With r²SCAN+D3(BJ), we obtain for CClN (#107) (under 1.5 GPa pressure) (remark: doubtful: two programs disagree under rVV10) a mean electron mass of 1.14 m_e.
With DFT (PBEsol), we obtain for VCrB4 (Pmma) (on the lattice of VWB4) a longitudinal speed of sound in a polycrystal of 9.315 km/s, a transverse speed of sound in a polycrystal of 5.963 km/s and an elastic Debye temperature of 966.8 K.
Calculations on B2 RuGa (Pm-3m) (-0.75% biaxial strain in the (001) plane) with GW (G0W0@PBEsol) yield a calculated band gap of 0.00 eV.
Calculations on La4Au3Li (#25) with SevenNet-0 (machine-learned potential) yield an energy of formation of -0.60 eV/atom.
Calculations on KMgCuS2 (#13) with PBEsol+D3(BJ) yield a hole mass (harmonic mean over directions) of 1.375 m_e.
With DFT (PBEsol), we obtain for MnSnCl6 (P312) (remark: not the ground state) an energy of formation of -0.96 eV/atom.
In the lab, TaS2 (Fmm2) at ambient pressure shows a volume of 35.06 Å³/atom (diffraction). With r²SCAN+D3(BJ), we obtain for TaS2 (#166) (under 2 GPa pressure) a volume of 18.9 Å³/atom.
With PBEsol+SOC, we obtain for paramontroseite VO2 (Pnma) (+2% uniaxial strain along [001]) a net moment of 0.33 μB/atom.
Calculations on Y2NBi (#129) (+6.75% shear, axes [100] and [001]) with hybrid DFT (HSE06) yield a density of states within about 0.2 eV of the Fermi level of 0.034 states/eV per atom.
Calculations on LaFeSi2 (Cmcm) with HISS yield a density of states within about 0.2 eV of the Fermi level of 0.327 states/eV per atom.
With MACE-MPA-0 (machine-learned potential), we obtain for Sc4SnPTe2 (#10) a lowest optical phonon at the zone centre (negative if imaginary) of 65.39 cm⁻¹.
Calculations on NbV7B8 (#5) (ε_biax = +3% in the (001) plane, all other strains zero) with DFT (r2SCAN) yield a density of states within about 0.4 eV of the Fermi level of 0.375 states/eV per atom, an energy relative to the unstrained cell of 36.04 meV/atom and a mean in-plane stress, positive in tension of 19.11 GPa.
With r²SCAN+D3(BJ), we obtain for C10H10Cl2CdN6O2 (#2) ((001) biaxial strain, ε = -1.2%) a volume of 10.4 Å³/atom.
Calculations on C14H8N2Se3 (#29) (under 2 GPa pressure) with HSE06+D3 yield a calculated smallest direct gap of 1.916 eV and a hole mass (harmonic mean over directions) of 3.571 m_e.
With DFT (LDA), we obtain for C28H18P6 (#2) (remark: doubtful: it includes the strain energy of another functional's geometry) an energy of formation of 0.22 eV/atom.
Calculations on LiMgLa2Ru2Si4 (C222) with DFT (PBEsol) yield a volume of 17.9 Å³/atom.